Calculated properties

We ran r²SCAN on La2O2Te (space group I4/mmm) and found that its r2SCAN electronic dielectric constant is 6.20.
When CsPt2S3 (space group R-3m) is calculated with r²SCAN+rVV10, the V/N is 25.2 A^3/atom.
When rhombohedral AgSn4As4P (space group R-3m) is calculated with r²SCAN+rVV10, the mass density is 6.86 g/cm³, the formation energy with respect to competing phases is 74 meV/atom, the cohesive energy is 3.28 eV atom⁻¹ and the DOS at the Fermi level is 0.42 per eV per atom.
We ran r²SCAN on trigonal La2CF (space group P-3m1) and found that its lowest principal value of ρe-ph at room temperature from the r2SCAN functional is 126.98 μΩ·cm, its resistivity anisotropy ρ_max/ρ_min (r2SCAN) is 4.22, its phonon-limited resistivity at 77 K from the Ziman formula (r2SCAN) is 24.20 μΩ·cm, its r2SCAN phonon-limited TCR at room temperature is 0.38 % per K, its Drude mean free time of electrons at room temperature from the r2SCAN functional is 8.2 fs and its unscreened plasma frequency ωp from the r²SCAN functional is 1.87 eV.
We ran r²SCAN on tetragonal barium silver arsenide BaAg2As2 (space group I4/mmm) and found that its red-green coordinate a* minus yellow-blue coordinate b* is -5.
We ran r²SCAN, of the electrons alone, at long wavelengths on triclinic Na3Th(PO4)(P2O7) (space group P-1) and found that its optical refractive index is 1.653 and its Δn is 0.026.
We ran HSE06 on monoclinic Nb2O4BrF (space group Cm) and found that its calculated minimum direct energy gap is 2.86 eV.
When FePd3H (space group Pm-3m) is calculated with r²SCAN, from the Fermi surface, the mean plasma frequency is 2.65 eV.
We ran r²SCAN on LiHg3 (space group P63/mmc) and found that its hyperbolic window width ΔE is 0.00 eV, its CIE L* is 90, its solar absorptance of a flat surface is 25 %, its −Re(ε)/Im(ε) at a wavelength of 555 nm is 1.18, its 555 nm reflectivity is 77 % and its visible light transmittance of a film 10 nm thick is 17 %.
We ran r²SCAN+rVV10 on NaTa4O6 (space group P4/mmm) and found that its mass density is 10.18 g/cm³, its formation energy with respect to competing phases is 69 meV/atom, its cohesive energy is 7.20 eV atom⁻¹ and its DOS at the Fermi level is 0.18 per eV per atom.
When monoclinic Mo3Te2O15 (space group Cc) is calculated with r²SCAN, the εs is 20.4.
We ran r²SCAN+rVV10 on orthorhombic thorium telluride ThTe5 (space group Cmcm) and found that its hyperbolic window width ΔE is 1.85 eV, its CIELAB chroma C*ab is 7, its CIE L* is 78, its a* (+ red, − green) is 3, its b* is 6 and its minimum principal-axis plasma energy ħω_p,min is 0.24 eV.
Experiment gives PbO (P4/nmm) a smallest direct gap of 2.84 eV (300 K, optical absorption). We ran r²SCAN on beta-lead(II) oxide (space group Pbcm) and found that its calculated minimum direct energy gap is 2.90 eV.
We ran HSE06 on orthorhombic LiSi2N3 (space group Cmc2_1) and found that its calculated minimum direct energy gap is 6.97 eV.
We ran r²SCAN on tetragonal titanium nickel silicide TiNi2Si2 (space group I4/mmm) and found that its V/N is 12.7 A^3/atom.
When B11 TiAu (space group P4/nmm) is calculated with r²SCAN, the net magnetization is 0.00 Bohr magnetons per atom.
We ran r²SCAN+rVV10 on ilmenite-type calcium stannate and found that its net magnetization is 0.00 Bohr magnetons per atom.
When Re2RuB (space group C2/m) is calculated with r²SCAN, the net magnetization is 0.00 Bohr magnetons per atom.
When tetragonal AgIF4 (space group I4/mcm) is calculated with r²SCAN+rVV10, the net magnetization is 0.00 Bohr magnetons per atom.
When tetragonal calcium gold chloride CaAu2Cl4 (space group I4/mcm) is calculated with HSE06, the εs is 6.9.
When CrBr2 (C2/m) is measured, the formation enthalpy is -302.1 kJ/mol (monoclinic, 298 K). We ran r²SCAN+rVV10 on monoclinic chromium(II) bromide (CrBr2) (space group C2/m) and found that its E_form is -0.99 eV atom⁻¹.
We ran r²SCAN on rhombohedral Sr2AlSbO6 (space group R-3) and found that its E_form is -2.79 eV atom⁻¹.
When trigonal Tl2Ga2Sb2O7 (space group P-3m1) is calculated with r²SCAN, the E_form is -1.52 eV atom⁻¹.
We ran r²SCAN on tetragonal lithium antimonide LiSb2 (space group P4/mmm) and found that its minimum principal-axis plasma energy ħω_p,min is 8.01 eV, its solar absorptance of a flat surface is 9 %, its −Re(ε)/Im(ε) at a wavelength of 300 nm is 2.23, its 300 nm reflectivity is 71 %, its visible light transmittance of a film 10 nm thick is 28 % and its polarization-dependent reflectance difference (300 nm) is 23 points.